Benchmark for Lu2FeB6 (Pbam)

Volume. Experiment gives 9.86 Å³/atom (diffraction). Calculations give 9.66 Å³/atom with r²SCAN.